PBEsol run on Hf2CuAl3 in Cm, (010) surface, 8.6 Å film finished: work function = 4.40 eV
PBE run on Ge3C in P3m1, (11-20) surface, 9.0 Å film finished: work function = 4.40 eV
LDA run on NiAs-type chromium monoantimonide, (11-20) face, 7.9 Å film finished: work function = 4.63 eV
PBEsol run on RhGe (rhodium monogermanide) in Pnma, (100) face, 5.7 Å film finished: work function = 4.80 eV
PBE run on Cu2Al3 in P-3m1, (10-10) surface, 10.8 Å film finished: work function = 4.53 eV
PBE run on Hf₅Sc in P-62m, (10-10) face, 19.1 Å film finished: work function = 2.75 eV
revPBE run on GaInPt in F-43m, (110) face, 6.5 Å film finished: work function = 4.11 eV
PW91 run on WC-type chromium monocarbide, (11-20) face, 4.0 Å film (remark: doubtful) finished: work function = 4.36 eV
PBEsol run on NbNi3 in Pmmn, (100) surface, 8.4 Å film finished: work function = 4.84 eV
r²SCAN+SOC run on In₂SeTe, thin (110)-oriented layer, about 9 Å thick ({100} on the underlying cubic axes) (remark: doubtful: the k-mesh, or the interpolation on it, may be too coarse) finished: work function = 4.39 eV
LDA run on FeSe (ferrous selenide) in P4/nmm, nanosheet, 2 layers (remark: doubtful) finished: work function = 4.20 eV [measured: FeSe (P4/nmm): work function = 5.05 eV (on the (001) face, by laser photoemission, on a cleaved crystal)]
LDA run on C₂HfTa in R-3m, (11-20) face, 9.5 Å film finished: work function = 4.04 eV
PBEsol run on Bi₂Sb₂SeTe₅, V_Bi⁰ (next to 2 Se and 4 Te) in a sheet, 20-atom cell (remark: doubtful) finished: work function = 5.10 eV
PBEsol run on VO2, (100) film, about 11 Å thick finished: work function = 5.72 eV
revPBE run on Co in Fm-3m, (111) surface, 16.0 Å film finished: work function = 4.63 eV [measured: Co (fcc, Fm-3m): work function = 5 eV]
PBEsol run on Ta2C, (10-10) film, about 8 Å thick, with V for the outermost Ta finished: work function = 3.42 eV